First-principles data

BaZn2As2 (space group Pnma), (010) surface, 8.4 Å film by revPBE+D3(BJ) → ionization energy 3.6 eV
brannerite-type cadmium metavanadate, (010) surface, film 7.1 angstroms in thickness by GGA-PBE → ionization energy 7.0 eV
tetragonal Ge₅Si (space group I4̄m2, #119), (100) surface, film thickness: 6.1 Å, termination: H by DFT-LDA → ionization energy 4.7 eV
silicon (Si), (110) surface, film thickness: 9.6 Å, termination: H by GGA-PBEsol → ionization energy 4.7 eV
monoclinic ordered AlP₀.₂₅As₀.₅Sb₀.₂₅ (space group Cm, #8), (010) surface, film 4.1 angstroms in thickness by optB88-vdW → ionization energy 5.7 eV
2H-WS2 (space group P63/mmc), sheet, 3 layers by rev-vdW-DF2 → ionization energy 5.4 eV; vs experimental value: WS2 (R3m): ionisation energy 5.74 eV (film, 1 layer)
Mo2SeTe3 (space group Pmn21), sheet, 1 layer by vdW-DF-cx (remark: doubtful) → ionization energy 4.9 eV
rhombohedral C₂PTa (space group R3m, #160), (112̄0) surface, film 6.1 angstroms in thickness by r2SCAN+SOC → ionization energy 4.1 eV
WSSe, neutral Se vacancy in a sheet, under -1% of biaxial strain in its plane, 36-atom cell by DFT-LDA (remark: doubtful) → ionization energy 5.4 eV
MgCdZnO3 (space group Imm2), (100) surface, 6.7 Å film by GGA-PBEsol → ionization energy 5.6 eV
gallium(III) nitride (GaN), thin (101̄0)-oriented layer, film thickness ~11 Å by r2SCAN+D3(BJ) → ionization energy 5.9 eV
aluminum nitride (AlN), (101̄0) surface, film 10.8 angstroms in thickness by PBE+D3(BJ) → ionization energy 5.6 eV; vs experimental value: AlN (P63mc): ionisation energy 9.5 eV (air-exposed epitaxial film, unchanged after sputter and anneal, synchrotron ARUPS)